When In2Al [C2/m] is calculated with LDA, the density of electronic states g(E) within roughly 0.2 eV on either side of the Fermi level is 0.441 states/eV per atom. We ran HSE06 on WMoO6 [R3m] (+2% uniaxial strain along [0001], other dimensions held) (remark: doubtful: two programs disagree under PBEsol) and found that its lowest zone-center optical phonon frequency (negative if imaginary) is 57.70 cm-1. We ran LDA+SOC on CaO2 [Cmcm] (on the lattice of SrO2) (remark: without LO-TO splitting) and found that its top zone-centre optical mode is 890 cm-1. We ran PET-OMat-S (machine-learned potential) on Cd5S3Te2 [Imm2] and found that its volume per atom is 30 Å3/atom. We ran r2SCAN on Ag2Au2BaCa [P-3m1, trigonal] (at 8 GPa) and found that its a is 4.676 Å, its cell length c is 7.192 Å, its crystallographic density Dx is 9.597 g/cm^3, its average nearest-neighbour interatomic distance is 2.879 Å, its shortest Ba nearest-neighbour distance is 3.394 Å and its longest Ba bond length in the first coordination shell is 3.596 Å. When AlAs4Ga2In [Amm2, orthorhombic] is calculated with PBEsol (remark: without LO-TO splitting), the top zone-centre optical mode is 348 cm-1. We ran r2SCAN on AlAuCu6 [P-6m2, hexagonal] and found that its room-temperature resistivity is 5 μΩ-cm. When HgSbAs [P3m1] is calculated with PET-OMAD-S (machine-learned potential), the compression modulus is 36 GPa. When SrAl2Se4 [Cccm] is calculated with LDA, the theoretical direct gap Eg,dir is 2.970 eV. We ran HSE12 on Mg3N2 [P63/mmc] and found that its theoretical direct gap Eg,dir is 2.956 eV. In experiments on Mg3N2 (Ia-3), the band gap is 2.8 eV. We ran PBEsol on GeHfRu4Zn2 [P4/mmm, tetragonal] and found that its room-temperature resistivity is 21 μΩ-cm. When HgPb3SeTe3 [Amm2, orthorhombic] is calculated with PET-MAD-S 1.6 (machine-learned potential), the compression modulus is 24 GPa.